Within PBE, ZrOsSi (Ima2) is found to have an atomic volume of 16 Å³/atom.
Within r2SCAN+rVV10, Nb2Fe2SnTe (I-42d) is found to have an atomic volume of 17 Å³/atom.
Within r²SCAN, LiEuAs (P-6m2) is found to have an atomic volume of 22 Å³/atom.
Ca4Y3Ir3 (Im-3m) was studied in r²SCAN, where its atomic volume equals 26 Å³/atom.
Within PBE, LiMnVF6 (P312) is found to have an atomic volume of 12 Å³/atom. Measurements on LiMnVF6 (P42nm) find a volume of 11.72 Å³/atom (293 K, diffraction).
Cs2Zn3Se4 (Ibam) was studied in r2SCAN+rVV10, where its atomic volume equals 28 Å³/atom.
Na2GeIrO6 (P21/c) was studied in r²SCAN, where its atomic volume equals 10 Å³/atom.
K2UTcO6 (P-6m2) was studied in r²SCAN, where its atomic volume equals 15 Å³/atom.